DFT results

* ordered Sn0.375Si0.625 (R3, rhombohedral): SevenNet-0 (machine-learned potential) volume 23.4 Å³ per atom
* GaSbTi (Fdd2, orthorhombic): GGA-PBEsol volume 18.0 Å³ per atom
* TiSiCSn (P3m1): GGA-PBE volume 18.3 Å³ per atom
* AsGaMo (I4mm, tetragonal): MACE-MPA-0 (machine-learned potential) volume 15.3 Å³ per atom
* ordered Sc0.5Al0.5N (Pmm2, orthorhombic): r²SCAN volume 10.0 Å³ per atom
* AlB3Ga2P6 (Cm, monoclinic): PET-MAD-S 1.6+D3(BJ) (machine-learned potential) volume 15.6 Å³ per atom
* ordered Cd0.5Mg0.5SnO3 (R3, rhombohedral): PBE+D3(BJ) volume 12.5 Å³ per atom
* SbInSeTe2 (R3m): PBE+D3(BJ) volume 29.1 Å³ per atom
* AlIn2Ga2P5 (I-4m2): PET-OMAD-S (machine-learned potential) volume 22.2 Å³ per atom
* PtS2 (P-3m1): PBE+D3(BJ) volume 17.2 Å³ per atom; vs experiment: volume 18.26 Å³/atom (diffraction)
* Cu3Sn (P6_3/mmc, hexagonal): GGA-PBEsol volume 13.9 Å³ per atom; vs experiment: Cu3Sn (Cmcm): volume 14.27 Å³/atom (293 K, diffraction)
* Cd2HfO6Sn (R3, rhombohedral): MACE-MPA-0 (machine-learned potential) volume 12.9 Å³ per atom
* ordered Cs0.5Rb0.5CdBr3 (Fm-3m, cubic): MACE-MPA-0 (machine-learned potential) volume 35.6 Å³ per atom
* low cristobalite (silicon dioxide): GGA-PBEsol volume 14.8 Å³ per atom; vs experiment: volume 14.27 Å³/atom (296 K, diffraction)
* ordered In0.25Ga0.75Sb (Amm2, orthorhombic): r²SCAN volume 30.5 Å³ per atom
* Pb5Te6Zn (C2/m, monoclinic): MACE-MPA-0 (machine-learned potential) volume 33.4 Å³ per atom
* Cs4NiPdSb4 (C2/m, monoclinic): SevenNet-0 (machine-learned potential) volume 38.0 Å³ per atom
* Ga6AlInN8 (Pm): GFN1-xTB (tight binding) volume 13.4 Å³ per atom
* ordered Ga0.8Al0.2P0.2As0.8 (Cm, monoclinic): CHGNet 0.3.0 (machine-learned potential) volume 23.0 Å³ per atom
* ordered Ge0.125Si0.875 (C2/m, monoclinic): GGA-PBEsol volume 20.4 Å³ per atom
* ordered Ge1.5SnSi0.5N4 (Pm, monoclinic): PBEsol+D3 volume 13.4 Å³ per atom
* ordered Zr0.5Ti0.5VSi4 (C222, orthorhombic): r²SCAN volume 13.9 Å³ per atom
* Pb2S3Sn (Immm, orthorhombic): PW91 volume 26.3 Å³ per atom
* ordered W0.5Mo0.5NbO5 (P-4m2, tetragonal): CHGNet 0.3.0 (machine-learned potential) volume 15.0 Å³ per atom
* N3Nb2Ta (R32, rhombohedral): AM05 volume 10.7 Å³ per atom
* HfZrNb3CN4 (Imm2): GGA-PBE volume 11.4 Å³ per atom
* GaInNSb (R3m, rhombohedral): LDA volume 21.0 Å³ per atom
* InGaSc6N8 (Fmm2): GGA-PBE volume 13.5 Å³ per atom
* IrCu (P-6m2): PET-OMAD-S (machine-learned potential) volume 13.0 Å³ per atom
* monoclinic GaInO3: GGA-PBEsol volume 12.6 Å³ per atom; vs experiment: GaInO3 (P63/mmc): volume 11.42 Å³/atom (diffraction)
* strontium titanium oxide (R3m, rhombohedral): GGA-PBE volume 12.3 Å³ per atom; vs experiment: SrTiO3 (Pm-3m): volume 11.91 Å³/atom (diffraction)
* BrClCu (Cm, monoclinic): PBE+D3(BJ) volume 22.9 Å³ per atom